CuAu-ordered CuGaS2 in P-4m2; DFT-r2SCAN; volume 18.6 Å³ per atom; vs observed: CuGaS2 (I-42d): volume = 18.72 Å³/atom (diffraction)